V4GeSe8 (F-43m): theory against experiment

Lattice constant a. Calculations give 10.38 Å with r²SCAN. In the lab it is 10.139 Å (cubic) and 10.159 Å (300 K, X-ray powder diffraction).